DFT results

1. Pb₂TiSnO₆ (Pmm2, no. 25): r2SCAN cell volume per atom 13 Å³ per atom
2. Nb₃Mo₂CN₄ (Amm2, no. 38), +1.5% (001) biaxial strain, out-of-plane dimension fixed: SevenNet-0 (machine-learned potential) elastic strain energy 11.29 meV atom⁻¹, mean in-plane normal stress in the tension-positive convention 10.73 GPa
3. La₂FeAlO₆ (Fm3̄m, no. 225), at a pressure of 7.5 GPa: SevenNet-0 (machine-learned potential) cell volume per atom 11 Å³ per atom
4. ordered Hf₀.₅Ti₀.₅O₂ (P2₁, no. 4), +1.6% biaxial strain parallel to (001): PBEsol cell volume per atom 11 Å³ per atom
5. ZrMoN₂ (R3̄m, no. 166), +1.5% biaxial strain parallel to (101̄0): PET-OMat-S (machine-learned potential) cell volume per atom 11 Å³ per atom
6. α-Si₃N₄: MACE-MPA-0+D3(BJ) (machine-learned potential) formation energy -1.3 eV/atom; vs lab value: formation enthalpy -828.7 kJ/mol (powder, 298.15 K, fluorine combustion calorimetry)
7. ZnB₂CSi (Pmn2₁, no. 31), at a pressure of 1.5 GPa: PET-OMat-S (machine-learned potential) cell volume per atom 13 Å³ per atom
8. ordered W₀.₇₅Mo₀.₂₅S₂ (P6̄m2, no. 187): r2SCAN+rVV10 cell volume per atom 18 Å³ per atom
9. zinc-blende InSb (F4̄3m, no. 216): r2SCAN+D4 (remark: doubtful: the gap is so narrow that the bands may be crossed or inverted) calculated direct band gap 0.092 eV; vs lab value: band gap 0.17 eV (sphalerite, 300 K, direct)
10. CdMgAuSn (F4̄3m, no. 216): PET-MAD-S 1.6 (machine-learned potential) minimum optical phonon frequency ω_min at the Γ point (imaginary modes negative) 29.72 cm-1
11. InAlGe (P6₃/mmc, no. 194), at a pressure of 6 GPa: PBEsol lattice constant a 4.583 Å, cell length c 6.202 Å, density 6.313 g cm⁻³, mean nearest-neighbour (NN) spacing 2.786 Å, min. Ge–1NN distance 2.646 Å, d_max from Ge to its first coordination shell 2.646 Å
12. ordered WS₀.₂₅Se₁.₇₅ (P3m1, no. 156), uniaxially strained by +3.6% along [11̄00], zero transverse strain: TASK calculated E_gap 0.6 eV
13. RhPtCu2Al8 (C222): MACE-MPA-0 (machine-learned potential) VRH shear modulus G 49.11 GPa, VRH Young's modulus 131.9 GPa
14. KLaHf₂O₆ (Amm2, no. 38), at 8 GPa, starting from the Amm2 structure: PBEsol calculated E_gap 3.5 eV
15. Sr₂CP₂Cl₂ (C2/m, no. 12), -3% (001) biaxial strain, out-of-plane dimension fixed: PBE harmonic average of the effective mass of holes over crystal directions 0.794 m_0, elastic strain energy 11.00 meV atom⁻¹, mean in-plane normal stress in the tension-positive convention -2.205 GPa
16. ordered Hf₀.₄Ti₀.₆N (I4/mmm, no. 139), uniaxially strained by +2.25% along [100], zero transverse strain: PBEsol mean nearest-neighbour (NN) spacing 2.104 Å, min. Ti–1NN distance 2.034 Å, d_max from Ti to its first coordination shell 2.243 Å
17. Ca₃CTe (Pm3̄m, no. 221): PBEsol+D3(BJ) minimum optical phonon frequency ω_min at the Γ point (imaginary modes negative) 90.92 cm-1
18. ordered Sn₀.₂₅Ge₀.₅Si₀.₂₅O₂ (C2/m, no. 12), ε_[001] = +0.5%, uniaxial: HSE06@PBE calculated E_gap 3.7 eV
19. ordered CrHf₀.₅Zr₀.₅N₂ (P2/m, no. 10): revPBE (remark: doubtful: it includes the strain energy of another functional's geometry) formation energy -1.2 eV/atom
20. ordered Cs₀.₅Rb₀.₅PbCl₃ (P4/mmm, no. 123): PBEsol lattice constant a 5.599 Å, cell length c 11.21 Å, density 3.996 g cm⁻³, mean nearest-neighbour (NN) spacing 3.027 Å
21. Tl₂As₂TiS₆ (P3̄, no. 147): GLLB-SC (remark: doubtful) average electron effective mass 1.25 m_0
22. cubic perovskite CaSnO3 (Pm-3m): PBE0@PBE calculated E_gap 4.2 eV; vs lab value: CaSnO3 (perovskite, Pnma): optical gap 4.44 eV
23. NiVN2Br2 (P-6m2): PBE+D2 mean density of states in a window of roughly ±0.2 eV centred on E_F 0.797 states/eV per atom, spin polarization near the Fermi level -17.83 %, largest local magnetic moment (spin contribution) 1.247 Bohr magnetons
24. Ta3Nb3C2N4 (Pm): LDA mean density of states in a window of roughly ±0.4 eV centred on E_F 0.251 states/eV per atom